{"formula": "tetragonal TlInSe2", "sg": "I4/mcm, #140", "lab value": "band gap = 1.2 eV (indirect)", "xc": "PBEsol", "computed largest gap near E_F [eV]": 0.364, "computed energy separation between the highest filled and lowest empty states [eV]": 0.364}
{"formula": "MgSn2O3", "sg": "P21/m", "xc": "PBE0@PBE", "computed bandgap energy [eV]": 2.53}
{"formula": "Ge4SnSiN8", "sg": "P1", "xc": "HSE06@PBE", "computed bandgap energy [eV]": 2.70}
{"formula": "orthorhombic Ga1 La1 O3", "sg": "Imma, #74", "case": "neutral Va_La defect, 30-site supercell", "xc": "optB88-vdW", "total spin magnetic moment of the cell [μB]": 2.997, "largest local spin magnetic moment μ_spin [μB]": 0.388}
{"formula": "monoclinic Nb1 Sb1 Se4", "sg": "P2/m, #10", "case": "nanosheet, N = 3 layers", "xc": "PBE+D3(BJ)", "electron work function [eV]": 5.28}
{"formula": "tetragonal In1 Te5 Tl1", "sg": "I-4, #82", "case": "neutral Va_Te defect (4-fold site), 28-site supercell", "xc": "PBEsol", "remark": "doubtful: the moment doesn't fit the electron count, so bands are partly filled on this k-mesh", "total spin magnetic moment of the cell [μB]": 1.375, "largest local spin magnetic moment μ_spin [μB]": 0.103}
{"formula": "HfZrO4", "sg": "P-4m2", "case": "neutral Zr vacancy, 24-atom cell, from the pure elements", "xc": "r2SCAN+rVV10", "remark": "doubtful: it includes the strain energy of another functional's geometry", "E_form [eV]": 17.16}
{"formula": "RhPb2", "sg": "I4/mcm", "case": "(101) surface, 6.6 Å film", "xc": "optB88-vdW", "electron work function [eV]": 4.10}
{"formula": "SnGe", "sg": "F-43m", "case": "(110) surface, 4.4 Å film, hydrogen-capped", "xc": "AM05", "CBM depth below vacuum [eV]": 3.25}
{"formula": "SiC", "sg": "Iba2", "lab value": "SiC (3C, F-43m): formation enthalpy = -62.7 kJ/mol (298 K)", "xc": "PET-OMat-S (machine-learned potential)", "ΔE_f [eV per atom]": 0.42}
{"formula": "rhombohedral C2 Ta1 Zr1", "sg": "R-3m, #166", "case": "neutral Zr_Ta defect, 28-site supercell", "xc": "LDA", "DOS near E_F (about ±0.4 eV) [states/eV per atom]": 0.273}
{"formula": "orthorhombic Al2 Ru1", "sg": "Fddd, #70", "case": "neutral Va_Al defect, 24-site supercell", "xc": "PBE", "computed energy separation between the highest filled and lowest empty states [eV]": 0.000}
{"formula": "kesterite Cu2ZnSnSe4", "lab value": "a = 5.695, c = 11.348 Å (tetragonal, single crystal, grown by chemical transport)", "xc": "PBE", "length of lattice vector a [Å]": 5.776, "length of lattice vector c [Å]": 11.51}
{"formula": "rhombohedral Sb2 Sn1 Te4", "sg": "R-3m, #166", "case": "neutral Te_Sn defect, 28-atom supercell, referenced to the pure elements", "xc": "r2SCAN+rVV10", "E_form [eV]": 1.56}
{"formula": "Cs2CoNiCl6", "sg": "P-3m1", "xc": "PBEsol", "largest local spin magnetic moment μ_spin [μB]": 2.503}
{"formula": "trigonal La3 O6 Y1", "sg": "P3m1, #156", "case": "As_O defect (site 4 of 6), 1 out of 18", "xc": "PBEsol", "length of lattice vector a [Å]": 3.933, "length of lattice vector c [Å]": 12.23, "mean dopant-site bond length (CN = 4) [Å]": 2.818, "per-atom volume change ΔV/V_0 [%]": 6.903}
{"formula": "CdZnSe2", "sg": "P3m1", "lab value": "CdZnSe2 (alloy, F-43m): band gap = 2.1 eV (experimental value quoted from Adachi's 2009 compilation)", "xc": "HSE06@PBE", "computed bandgap energy [eV]": 1.45}
{"formula": "(110)-oriented rocksalt SrTe surface", "case": "slab thickness = 18.7 Å", "lab value": "bulk SrTe (Fm-3m): smallest direct gap = 3.6 eV (optical spectroscopy)", "xc": "PBE", "computed smallest direct gap [eV]": 1.483}
{"formula": "orthorhombic Pt1 S2", "sg": "Pnnm, #58", "lab value": "Pt1 S2 (P-3m1): band gap = 0.95 eV (layer-type structure)", "xc": "PBEsol", "computed bandgap energy [eV]": 0.00}
{"formula": "orthorhombic Ge1 Pt2 Si1", "sg": "Pmn2_1, #31", "xc": "SevenNet-0 (machine-learned potential)", "mean atomic volume [Å^3/atom]": 16.3}
{"formula": "(100)-oriented monoclinic Ge2 Re1 surface", "sg": "C2/m, #12", "case": "slab thickness = 12.0 Å", "xc": "r2SCAN", "⟨d_NN⟩ [Å]": 2.524, "z_max − z_min of the slab's atomic positions [Å]": 10.03, "closest atom–atom distance [Å]": 2.469}
{"formula": "cubic Mg3 O4 Zn1", "sg": "Pm-3m, #221", "case": "In_Mg defect, 1 out of 12", "xc": "r2SCAN", "length of lattice vector a [Å]": 4.284, "mean dopant-site bond length (CN = 6) [Å]": 2.221, "per-atom volume change ΔV/V_0 [%]": 4.430}
{"formula": "WSSe", "sg": "P-3m1", "case": "sheet, 1 layer", "xc": "rev-vdW-DF2", "remark": "doubtful", "ionisation energy [eV]": 5.98}
{"formula": "Li2AgCl3", "sg": "Immm", "case": "(010) surface, 10.5 Å film", "xc": "PBE", "remark": "doubtful: it includes the strain energy of another functional's geometry", "surface formation energy [J/m2]": 0.15}
{"formula": "awaruite (Ni3Fe)", "case": "(111) facet, slab thickness = 8.2 Å", "xc": "vdW-DF-cx", "electron work function [eV]": 4.83}
{"formula": "monoclinic In1 N7 Sc6", "sg": "C2/m, #12", "case": "neutral Va_N defect (site 4 of 4), 42-atom supercell, referenced to the pure elements", "xc": "PBEsol", "E_form [eV]": 3.65}
{"formula": "monoclinic Al1 N2 P1", "sg": "C2/m, #12", "xc": "rev-vdW-DF2", "length of lattice vector a [Å]": 13.81, "b [Å]": 2.896, "length of lattice vector c [Å]": 5.190, "density [g cm⁻³]": 2.875, "⟨d_NN⟩ [Å]": 1.718, "β angle of the conventional unit cell [deg]": 106.9}
{"formula": "(11-20)-oriented hexagonal Hf1 Mo1 N2 surface", "sg": "P-6m2, #187", "case": "slab thickness = 7.4 Å", "xc": "PBE", "surface formation energy [J/m2]": 2.09}
{"formula": "CdZn5S3Te3", "sg": "P3m1", "case": "As substituting for Te (next to 1 Cd and 3 Zn), 1 in 9", "xc": "LDA", "energy of substitution [eV]": 0.46}
{"formula": "orthorhombic S2 W1 Zr1", "sg": "Pmm2, #25", "case": "Se_S defect (next to 4 W and 2 Zr), 25% Se-doped", "xc": "PBE", "DOS near E_F (about ±0.4 eV) [states/eV per atom]": 0.607}
{"formula": "tetragonal Ba1 Mg2 Si3 Zn2", "sg": "P-4m2, #115", "xc": "r2SCAN", "DOS near E_F (about ±0.4 eV) [states/eV per atom]": 0.142}
{"formula": "tetragonal Ag1 Cu1 In2 S4", "sg": "P-4m2, #115", "xc": "PBEsol", "length of lattice vector a [Å]": 3.950, "length of lattice vector c [Å]": 11.42}